First-principles data

* rhombohedral ordered Ga0.75Al0.25As (R3m, no. 160), neutral aluminum vacancy, 32-atom cell, from the pure elements: PBEsol formation energy E_f 3.60 eV
* tetragonal SrRu2As2 (I4/mmm, no. 139): PBEsol E_f -0.67 eV/atom
* Mg2Zn3S5 (R3m), (11-20) surface, 7.7 Å film: WC CBM depth below vacuum 3.14 eV
* C54 titanium disilicide (010) surface (Fddd, no. 70), 10.3 Å film: PBEsol density of electronic states g(E) within roughly 0.2 eV on either side of the Fermi level 0.578 states/eV per atom
* K2TaNbO6 (P4/mmm), Cl substituting for O (next to 2 Ta), 16.7% Cl: PBEsol unit-cell edge length c 7.942 Å, average distance from the impurity site to the 2 nearest atoms 2.280 Å, relative change in mean atomic volume 13.42 %
* cubic ordered Na0.75Li0.25Br (P-43m, no. 215): PBE cell parameter a 6.437 Å, calculated density 2.463 g/cm3, mean nearest-neighbour distance 2.691 Å, average distance between Br and its 4 nearest neighbours 2.792 Å
* hexagonal CoCu (10-10) surface (P6_3/mmc, no. 194), 4.3 Å film: PBEsol magnetization M 0.84 μB/atom
* hexagonal Ba6N2BiSb (P-6m2, no. 187): PBE E_f -0.85 eV/atom
* orthorhombic In2GaAs2Sb (010) surface (Imm2, no. 44), 13.1 Å film: PBE surface energy 0.46 J m⁻²
* orthorhombic CrTiHfN3 (010) surface (Imm2, no. 44), 8.6 Å film: PBEsol electron work function 3.17 eV
* tetragonal zinc tin antimonide (110) surface (I-42d, no. 122), 8.9 Å film: PBEsol (remark: doubtful: the gap is so narrow that the bands may be crossed or inverted) computed band gap 0.03 eV; vs measured: bulk ZnSnSb2 (chalcopyrite, I-42d): band gap = 0.4 eV
* monoclinic ordered Zr0.25Ti0.75N (C2/m, no. 12): PBEsol density of electronic states g(E) within roughly 0.4 eV on either side of the Fermi level 0.398 states/eV per atom
* InAlN2 (Pmn21): MACE-MPA-0+D3(BJ) (machine-learned potential) Γ-point frequency of the computational cell's topmost phonon branch 727.0 1/cm
* triclinic ordered PbSe0.5Te0.5 (P-1, no. 2), phosphorus-for-selenium substitution, 1 in 8: r2SCAN+rVV10 (remark: doubtful: it includes the strain energy of another functional's geometry) energy of substitution 1.94 eV
* orthorhombic TaW (Cmmm, no. 65): MACE-MPA-0 (machine-learned potential) E_f -0.07 eV/atom
* monoclinic ordered Hf0.6Ti0.4N (C2/m, no. 12), carbon-for-nitrogen substitution (site 1 of 3), 1 in 15: SevenNet-0 (machine-learned potential) energy of substitution 1.42 eV
* tetragonal IrPd2NiGe2 (P4/nmm, no. 129): PBEsol cell parameter a 3.716 Å, unit-cell edge length c 12.51 Å
* YSc2N3, (110) film, about 9 Å thick ({100} on the underlying cubic axes), with Al for the outermost Y: PBEsol computed Eg (direct) 0.222 eV
* orthorhombic ordered Sn0.25Si0.75O2 (Immm, no. 71), neutral tin antisite on the silicon site (4-fold site), 36-atom cell, from the pure elements: r²SCAN (remark: doubtful: it includes the strain energy of another functional's geometry) formation energy E_f 3.17 eV
* tetragonal W2Mo (001) surface (I4/mmm, no. 139), 18.9 Å film: optB88-vdW surface energy 4.13 J m⁻²
* trigonal AlGa3N2P2 (P3m1, no. 156): r2SCAN+D3(BJ)-ATM E_f -0.41 eV/atom
* monoclinic magnesium titanate (C2/m, no. 12): PBE lowest q = 0 optical phonon frequency ν_opt (minus sign if imaginary) 109.7 1/cm, one-third of the trace of the high-frequency dielectric tensor 3.897, static refractive index n(0) averaged over directions 1.974; vs measured: MgTiO3 (geikielite (hexagonal), R-3): refractive index = 2.19 (mean index)
* Li2Mg3As2Se (P4/mmm), Sb substituting for Mg (9-fold site), 16.7% Sb: r²SCAN (remark: doubtful) density of electronic states g(E) within roughly 0.4 eV on either side of the Fermi level 0.114 states/eV per atom
* orthorhombic V2RuCoSi2 (100) surface (Pmn2_1, no. 31), 7.4 Å film: r²SCAN (remark: doubtful: it includes the strain energy of another functional's geometry) surface energy 2.70 J m⁻²
* orthorhombic Sc2InN3 (Immm, no. 71), carbon-for-nitrogen substitution (site 1 of 2), 1 in 15: PBE energy of substitution 3.45 eV
* rhombohedral Pb4SnSe4Te (R3m, no. 160): PBE (remark: doubtful: it includes the strain energy of another functional's geometry) E_f -0.51 eV/atom
* tetragonal MgPb3O4 (I4mm, no. 107), ultrathin sheet, 1 layer: vdW-DF-C09 (remark: doubtful) IP 4.31 eV
* 3R-NbSe2 (R3m), sheet, 1 layer: rev-vdW-DF2 electron work function 5.71 eV; vs measured: NbSe2 (P63/mmc): work function = 5.9 eV
* cuprite-type silver(I) oxide (111) surface (Pn-3m, no. 224), 8.0 Å film: r²SCAN CBM depth below vacuum 4.44 eV
* orthorhombic niobium(V) oxide (010) surface (Pmmn, no. 59), 6.4 Å film: PBEsol surface energy 0.77 J m⁻²
* hexagonal germania (0001) surface, 15.2 Å film: PBE CBM depth below vacuum 4.88 eV
* cubic MoNiSi (110) surface (F-43m, no. 216), 5.9 Å film: PBE surface energy 1.73 J m⁻²